Q: What does PET-MAD-S 1.6 (machine-learned potential) give for CuAu-ordered GaAlN₂ (+0.5% biaxial strain in the (001) plane)?
A: The energy difference ΔE with respect to the unstrained lattice is 0.482 meV/atom and the average in-plane stress (tensile positive) is 1.406 GPa.

Q: What does PBE give for InAuPdSn (space group No. 156)?
A: The formation enthalpy is -0.35 eV per atom.

Q: What does PET-OMAD-S (machine-learned potential) give for Ru2Al3 (space group I4/mmm)?
A: The polycrystalline shear modulus in the Voigt-Reuss-Hill approximation is 96.60 GPa, the Young's modulus (Voigt–Reuss–Hill average) is 245.6 GPa, the C11 is 287.9 GPa, the C12 is 142.0 GPa, the C13 is 122.5 GPa and the C33 is 262.4 GPa.

As measured, PtSn (P63/mmc) has a volume of 19.91 Å³/atom (diffraction).
Task: estimate the LDA result for NiAs-type PtSn.
Answer: atomic volume 19.8 Å³ per atom

Experiment gives unstrained SnS2 (CdI2 type (C6), P-3m1) a smallest direct gap of 2.88 eV (direct transition, optical absorption).
Q: What does HSE06 give for 2H-tin(IV) sulfide (space group No. 164) (-2% biaxial strain in the (0001) plane)?
A: The theoretical min. direct gap is 2.689 eV.

Q: What does PBEsol give for HfF2 (space group I4/mmm)?
A: The atomic volume is 12.0 Å³ per atom.

Task: estimate the PBEsol result for AlBP₂ (space group No. 156).
Answer: volumetric mass density 2.628 g/cm³, mean distance to the closest neighbouring atom 2.079 Å, lattice parameter a 3.486 Å, cell length c 5.988 Å and mean distance between the P site and its first-shell neighbors 2.132 Å

Task: estimate the PBEsol result for silver tetraiodomercurate(II) (Ag₂HgI₄) (space group No. 111) (remark: without LO-TO splitting).
Answer: highest phonon wavenumber at q = 0 (without LO–TO splitting) 125 cm⁻¹

Experimentally, TiIrSb (F-43m) has an optical gap of 2.4 eV (diffuse reflectance).
Q: What does HSE06 give for half-Heusler TiIrSb (space group F-43m)?
A: The theoretical energy band gap is 1.74 eV.

Q: What does PBEsol give for Li4Br3Cl (space group Pm-3m)?
A: The polycrystalline shear modulus in the Voigt-Reuss-Hill approximation is 19.93 GPa, the Young's modulus (Voigt–Reuss–Hill average) is 49.00 GPa, the highest phonon frequency at q = 0 for the cell used in the calculation is 240.1 cm⁻¹, the formation energy referenced to the Fm3̄m phases of LiCl and LiBr is 10.91 meV/atom, the VRH Poisson's ratio is 0.229 and the polycrystalline longitudinal sound velocity is 4.136 km s⁻¹.

Q: What does PBEsol give for 2H-aluminum nitride (+2.4% biaxial strain in the (0001) plane, other dimensions held)?
A: The mean distance to the closest neighbouring atom is 1.927 Å, the minimum first-shell distance around Al is 1.927 Å and the distance from aluminum to the furthest atom in its first coordination sphere is 1.931 Å.

Q: What does EAM (force field) give for TaNi₂ (space group No. 139) (-1% uniaxial strain along [110]) (remark: doubtful: it relaxed to a cell whose proportions differ from the given one's by over 8%)?
A: The energy difference ΔE with respect to the unstrained lattice is 0.571 meV/atom and the σ (uniaxial, tension positive) is -1.381 GPa.